Calculated properties

When hafnium platinum nickel germanide (Hf$_{4}$Pt$_{3}$NiGe$_{4}$) [R3m] is calculated with PBEsol, the ΔH$_{f}$ is -0.9 eV per atom.

We ran PBEsol on strontium ruthenium tantalum oxide (Sr$_{2}$RuTaO$_{6}$) [P4/mmm] ((001) plane strained biaxially by +1.6%, remaining dimensions unchanged) and found that its theoretical band gap is 0.0 eV.

We ran PBE on K$_{2}$BrI [P4/mmm] (remark: doubtful) and found that its hole eff. mass (directional harmonic avg.) is 0.937 m_e.

When scandium copper indium oxide (ScCu$_{2}$InO$_{4}$) [P$\bar{3}$m1] is calculated with MACE-MPA-0 (machine-learned potential), the G$_{H}$ is 36.15 GPa, the E$_{VRH}$ is 98.79 GPa, the c$_{11}$ is 175.5 GPa, the c$_{12}$ is 71.12 GPa, the c$_{13}$ is 86.01 GPa and the c$_{33}$ is 316.1 GPa.

We ran r2SCAN+rVV10 on lithium palladium oxide (Li$_{2}$PdO$_{2}$) [Immm] ([010] axis strained by -2.25%, remaining dimensions unchanged) and found that its theoretical band gap is 1.6 eV.

When lithium tantalate (LiTaO$_{3}$) [R$\bar{3}$c] is calculated with MACE-MPA-0 (machine-learned potential), the average volume per atom is 11 A^3/atom. In experiments on LiTaO3 (R3c), the volume is 10.57 Å³/atom (293 K, diffraction).

We ran HSE06@PBE on gallium aluminum nitride (Ga$_{2}$AlN$_{3}$) [R3] (biaxial ε$_{∥}$ = +1.2%, (0001) plane) and found that its theoretical direct gap E$_{g}$,dir is 3.515 eV. Experimentally, Ga2AlN3 (alloy, P63mc) has a band gap of 4.09 eV (film, photoluminescence peak).

We ran PBE on strontium cadmium platinum oxide (Sr$_{3}$CdPtO$_{6}$) [R$\bar{3}$c] and found that its crystal density is 6.837 g/cm3, its mean nearest-neighbor separation is 2.228 angstrom, its a-axis lattice constant is 9.729 angstrom, its c is 11.85 angstrom and its average Cd-site bond length (6 nearest neighbors) is 2.376 angstrom. In the lab, it shows a = 9.641, c = 11.594 Å (293 K, diffraction).

We ran PBEsol on lithium niobium silver oxide (LiNb$_{2}$AgO$_{6}$) [R32] (uniaxially strained by -1% along [0001]) and found that its strain energy per atom is 0.684 meV per atom and its uniaxial stress σ (positive in tension) is -1.735 GPa.

When Al$_{2}$PAs [P$\bar{4}$m2] (uniaxially strained by -1% along [110]) is calculated with PBEsol, the average lateral strain is 0.345 %.

We ran PBEsol+D3 on Bi$_{3}$SbTe$_{6}$ [C2/m] (remark: doubtful: it includes the strain energy of another functional's geometry) and found that its ΔH$_{f}$ is -0.2 eV per atom.

We ran PBEsol+D4 on Au$_{2}$AsCl [R3m] and found that its average volume per atom is 22 A^3/atom.